First-principles data

In experiments on GaP0.5As0.5 (alloy, F-43m), the smallest direct gap is 2.04 eV (polycrystal, 1e+17 carriers per cm³, 300 K, electroreflectance). HSE06@PBE gives CuPt-ordered AsGa<sub>2</sub>P in R3m, rhombohedral (biaxially strained by -0.75% in the (11-20) plane) a theoretical minimum direct band gap of 1.810 eV. PBE gives wurtzite indium(III) antimonide (biaxially strained by +2% in the (10-10) plane) a lowest zone-centre optic mode frequency (negative when imaginary) of 31.76 cm^-1. Experiment gives unstrained Te (crystalline tellurium (helical chains), P3121) a highest zone-centre phonon of 144 cm⁻¹ (Raman spectroscopy). LDA gives trigonal Te in P3121 (-1.5% biaxial strain in the (11-20) plane) (remark: without LO-TO splitting) a highest-frequency Γ mode without LO–TO splitting of 128 cm^-1. PBE0@PBE predicts that an atomically thin sheet of Bi<sub>3</sub>SbSe<sub>2</sub>Te<sub>4</sub> (under an in-plane biaxial strain of -0.75%) (remark: doubtful) has an IP of 6.2 eV.